Computed values

YScN2 [P4/mmm]
functional: LDA
Hill shear modulus: 149.7 GPa
E_Hill: 359.4 GPa
C11: 395.1 GPa
C12: 107.5 GPa
C13: 95.07 GPa
C33: 412.7 GPa

TaMoCN [R3m]
functional: AM05
calculated band gap: 0.00 eV

InCo3BiS2 [R-3m], +3% biaxial strain in the (0001) plane
functional: revTPSS
net magnetic moment μ: 0.14 Bohr magnetons per atom

NbW2CN2 [Cm], +0.75% biaxial strain in the (001) plane
functional: rev-vdW-DF2
volume per atom: 10.6 Å3/atom

spinel cadmium chromium selenide [Fd-3m]
functional: PBEsol
compression modulus: 76 GPa
observed: bulk modulus 81 GPa (powder, 300 K, synchrotron XRD in helium)

cuprite (cuprous oxide), uniaxial ε_[111] = +3%, ε⊥ = 0
functional: PET-OMat-S (machine-learned potential)
lowest zone-center optical phonon frequency (negative if imaginary): 57.45 1/cm

NbS2 (niobium disulfide), two-dimensional (2D) nanosheet, in the VS2 lattice
functional: PBE
electronic density of states near the Fermi level (within about 0.2 eV): 0.807 states/eV per atom

MgZn [P63/mmc], -2% biaxial strain parallel to (0001)
functional: PBEsol
unit-cell edge length a: 5.120 Å
unit-cell edge length c: 9.039 Å
density ρ: 4.354 g/cc
average nearest-neighbor distance ⟨dNN⟩: 2.711 Å
shortest Mg–neighbor distance in the first coordination shell: 2.719 Å
longest Mg–X distance (X = first-shell neighbor): 3.253 Å

BaSc2TiO6 [R32], at 10 GPa
functional: PBEsol
volume per atom: 12.1 Å3/atom

CdZnTe2 [P-4m2]
functional: revPBE+D3(BJ)
remark: without LO-TO splitting
maximum zone-center phonon frequency (no LO-TO splitting): 182 1/cm

TiS [P63/mmc]
functional: PBE
remark: doubtful: it includes the strain energy of another functional's geometry
E_f: -1.44 eV per atom
observed: formation enthalpy -269 kJ/mol, or -1.39 eV/atom (hexagonal, 298 K)

SiPN3 [Amm2]
functional: LDA
hole eff. mass (directional harmonic avg.): 0.711 m_e

T1-phase sodium niobate [Cmcm], -4.5% biaxial strain parallel to (001)
functional: PBE
hole eff. mass (directional harmonic avg.): 2.171 m_e

RhPtCu6 [P-6m2], -1% biaxial strain parallel to (10-10)
functional: PBE
volume per atom: 12.8 Å3/atom

AuMnP [P-62m]
functional: WC
calculated band gap: 0.00 eV

NaMgBi [P4/nmm]
functional: HSE06
calculated direct band gap: 0.721 eV